RhCo2Ni9 (space group P4/mmm) / PBEsol / unit cell dimension a: 3.501 Å / unit cell dimension c: 10.47 Å / calculated density: 9.686 g/cm^3 / avg. NN distance rNN: 2.446 Å
orthorhombic Co1 Fe1 Si1 (space group Pnma), at 10 GPa / PBEsol / longest Si bond length in the first coordination shell: 2.511 Å
tetragonal N1 Ru2 Zr1 (space group P4/nmm) / PBEsol / lowest optical-branch frequency at the BZ center (negative for an imaginary mode): 86.15 cm⁻¹
cubic Hg4 N12 O1 P6 (space group I4̄3m) / LDA / calculated lowest direct bandgap: 1.508 eV
orthorhombic Cu1 Ga1 V2 (space group Ama2) / r2SCAN / V/N: 13.3 Å^3/atom
monoclinic Al2 C1 La2 Mo2 (space group C2/m) / r2SCAN / calculated density: 6.116 g/cm^3 / avg. NN distance rNN: 2.434 Å / unit cell dimension a: 11.61 Å / b-axis lattice constant: 3.808 Å / unit cell dimension c: 7.949 Å / cell angle beta (conventional cell): 124.1 deg
trigonal Sc1 Si1 Te3 (space group P3̄1m) / LDA / Voigt–Reuss–Hill shear modulus: 18.77 GPa / modulus of elasticity (Hill average): 46.42 GPa / single-crystal elastic constant C11: 84.66 GPa / single-crystal elastic constant C12: 20.14 GPa / single-crystal elastic constant C13: 12.77 GPa
Mn7Ni (space group I4/mmm) / MACE-MPA-0 (machine-learned potential) (remark: not the ground state) / Voigt–Reuss–Hill shear modulus: 73.63 GPa / modulus of elasticity (Hill average): 184.6 GPa / single-crystal elastic constant C11: 173.4 GPa / single-crystal elastic constant C12: 113.0 GPa / single-crystal elastic constant C13: 92.55 GPa / single-crystal elastic constant C33: 181.1 GPa
orthorhombic Al1 In2 N2 P1 (space group Imm2) / SevenNet-l3i5 (machine-learned potential) / elastic Debye temperature θD: 348.1 K
tetragonal Hf2 Rh1 (space group I4/mmm) / PBEsol / E_form: -0.61 eV per atom; vs measured: Hf2 Rh1 (Fd-3m): formation enthalpy = -201 kJ/mol (give or take 0.016)
monoclinic Al1 As2 Ga7 Sb6 (space group Pm), +0.8% biaxial strain in the (001) plane / r2SCAN / V/N: 27.6 Å^3/atom
tetragonal CsAuF₄ (cesium tetrafluoroaurate) (space group P4/mmm) / LDA / DOS within ~0.2 eV of EF: 0.160 states/eV per atom
D019 Ni₃Sn, -1% uniaxial strain along [0001] / r2SCAN / elastic strain energy: 1.070 meV per atom / uniaxial stress (tension positive): -2.652 GPa
tetragonal Hg4 Se2 Te3 Zn1 (space group I4̄m2), +1% biaxial strain in the (001) plane / r2SCAN / elastic strain energy: 0.819 meV per atom / mean biaxial stress (tension positive): 0.416 GPa
Ni4Al5 (space group P-1) / HSE06 / E_form: -0.58 eV per atom
tetragonal F8 In1 Na5 (space group I4̄) / HSE06 / calculated band-gap energy: 6.82 eV
stannite copper zinc germanium selenide (space group I4̄2m), +1.5% biaxial strain in the (110) plane / PBE0-1/3 / V/N: 22.4 Å^3/atom; vs measured: unstrained Cu2ZnGeSe4 (I-42m): volume = 21.73 Å³/atom (diffraction)
cubic Fe₃Al (triiron aluminide) (space group Fm3̄m), -2% biaxial strain in the (111) plane / HSE06 / calculated band-gap energy: 0.00 eV; vs measured: unstrained Fe3Al (Fm-3m): band gap = 0 eV (metallic, no gap)
α-Al₄SiC₄, -3% biaxial strain in the (0001) plane / PBEsol / calculated lowest direct bandgap: 1.663 eV; vs measured: unstrained Al4SiC4 (hexagonal wurtzite-type Al4SiC4, P63mc): smallest direct gap = 3.2 eV (phase modulated spectroscopic ellipsometry)
trigonal O6 Se1 Sr1 Zr1 (space group P312) / PBEsol / V/N: 13.9 Å^3/atom
orthorhombic Li2 Mg1 S4 Si1 (space group Ama2) / PBEsol / E_form: -0.99 eV per atom
tetragonal Hg4 S2 Se1 Te1 (space group I4̄2m) / Stillinger-Weber (force field) / single-crystal elastic constant C44: 23.90 GPa / ν (Hill average): 0.344 / longitudinal sound speed in the polycrystalline material: 3.209 km s⁻¹ / transverse elastic wave velocity in the polycrystal: 1.564 km s⁻¹ / elastic Debye temperature θD: 172.6 K
orthorhombic B3 N6 Na1 Pb2 Sr2 (space group Fmmm) / PBEsol / CBM effective mass: 0.49 m_e
monoclinic As1 Au2 Ba2 Bi1 Pt2 Sb2 (space group Pm) / SOGGA11 / V/N: 25.1 Å^3/atom
rhombohedral C4 Si1 (space group R3m), -2.4% uniaxial strain along [0001] / r2SCAN / harmonic mean of the directional hole effective masses: 0.516 m_e / elastic strain energy: 12.28 meV per atom / uniaxial stress (tension positive): -21.75 GPa
tetragonal Ir1 Mo4 (space group I4/m) / r2SCAN / E_form: 0.06 eV per atom
CeMg2Si2-type BaPd₂As₂, at 3 GPa / PET-OMat-S (machine-learned potential) / V/N: 21.6 Å^3/atom
orthorhombic Ga3 Pt1 Y4 (space group Imm2), at 1.5 GPa / r2SCAN / longest Pt bond length in the first coordination shell: 3.030 Å / (V − V0)/V0: -1.817 %
hexagonal Fe1 I3 Rb1 (space group P6₃/mmc), spins 90° spiral / LDA / net magnetization: 0.00 μ_B/atom
tetragonal Ga3 Mo1 Zr4 (space group I4/mcm), at 16 GPa / PET-OMat-S (machine-learned potential) / V/N: 17.0 Å^3/atom
trigonal Hf2 S5 Ta1 Te1 (space group P3m1) / r2SCAN+D3(BJ) / V/N: 22.5 Å^3/atom
tetragonal Ba1 Cu2 P2 (space group I4/mmm) / r2SCAN / E_form: -0.64 eV per atom